Calculated properties

PBEsol+U predicts that ZnGeN₂ (R3̄m, #166) has a mean electron effective mass of 0.36 electron masses. AM05 predicts that B₄N₂AsP (Pm, #6) (at 3 GPa) has a volume of 9 Å³ per atom. HSE06 predicts that InAlS3 (Cc) has a lowest optical phonon at the zone centre (negative if imaginary) of 59.85 cm⁻¹. SOGGA gives BiIn₂CuSe₂ (I4̄m2, #119) a shear modulus (Hill average) of 14.42 GPa, a Young's modulus (Hill average) of 39.64 GPa, an elastic constant C11 of 80.19 GPa, an elastic constant C12 of 37.33 GPa, an elastic constant C13 of 45.60 GPa and an elastic constant C33 of 58.34 GPa. rVV10 gives FeC₂N₂S₂ (C2/m, #12) (+1.5% uniaxial strain along [100]) (remark: not the ground state; without LO-TO splitting) a highest zone-center phonon frequency of 2046 cm⁻¹. PBEsol predicts that Ag₂CuC₃N₃Se₃ (Cm, #8) has a mean electronic relative permittivity of 4.299 and a long-wavelength refractive index (mean over directions) of 2.073. r2SCAN predicts that SnPtCa₂ (P4/mmm, #123) has a lattice constant a of 3.433 Å, a lattice constant c of 8.289 Å, a density of 6.696 g/cm³ and a mean distance to the nearest neighbour of 3.094 Å. r2SCAN predicts that LaCaS₂ (P4/mmm, #123) has a formation energy of -2.4 eV per atom. HSE06 gives zircon-type VLuO₄ (+0.8% biaxial strain in the (001) plane) a computed smallest direct gap of 4.602 eV, an energy relative to the unstrained cell of 1.292 meV/atom and a mean in-plane stress, positive in tension of 1.991 GPa. In the lab, unstrained VLuO4 (I41/amd) shows a band gap of 3.79 eV (normal-incidence reflectance maximum). PET-OMAD-S+D3(BJ) (machine-learned potential) predicts that GaSc₄YN₆ (Pmmm, #47) (remark: without LO-TO splitting) has a highest zone-center phonon frequency of 671 cm⁻¹. r2SCAN predicts that Ga₂Co₂LaB (P4/mmm, #123) has a formation energy of -0.4 eV per atom. HSE06 predicts that BiAu (Cmcm, #63) has a density of states within about 0.2 eV of the Fermi level of 0.369 states/eV per atom and a mean Fermi velocity of 9.468 10⁵ m/s.